Computed values

BiMn2SbO6 (R3) (ferromagnetic) was studied in GGA-PBEsol, where its volume equals 12.1 Å³ per atom.
Within PBE+D3(BJ), Ga4SeS3 (P3m1) (+0.5% biaxial strain in the (0001) plane) is found to have a volume of 22.4 Å³ per atom.
Within PET-OMat-S (machine-learned potential), Zr2Ti3N5 (R-3m) (+2% axial strain in the [1-100] direction) is found to have a volume of 10.7 Å³ per atom.
BaPt5 (P6/mmm) (+0.5% biaxial strain in the (11-20) plane) was studied in GGA-PBEsol, where its volume equals 19.1 Å³ per atom.
Within PET-MAD-S 1.6 (machine-learned potential), Ba2SrTi3O9 (Cmmm) (under an applied pressure of 10 GPa) is found to have a volume of 11.8 Å³ per atom.
Within MACE-MPA-0 (machine-learned potential), Rh3Si2 (P-3m1) is found to have a volume of 14.1 Å³ per atom.
MgSnS2 (P4/nmm) (under an applied pressure of 6 GPa) was studied in rVV10, where its volume equals 21.6 Å³ per atom.
MoVS4 (P-6m2) was studied in PBE+D3(BJ), where its volume equals 16.9 Å³ per atom.
Ta2CrN3 (P-62m) was studied in GGA-PBEsol, where its volume equals 10.6 Å³ per atom.
Within GGA-PBEsol, TlI-type stannous sulfide is found to have a volume of 22.9 Å³ per atom. Experimentally, SnS (Pnma) has a volume of 24.31 Å³/atom (diffraction).
CdHgSSe (P3m1) (-1% (0001) biaxial strain) was studied in Stillinger-Weber (force field), where its volume equals 26.1 Å³ per atom.
rhombohedral BiAlO3 (R3c) (-2.4% uniaxial strain along [0001]) was studied in GGA-PBEsol, where its volume equals 10.9 Å³ per atom.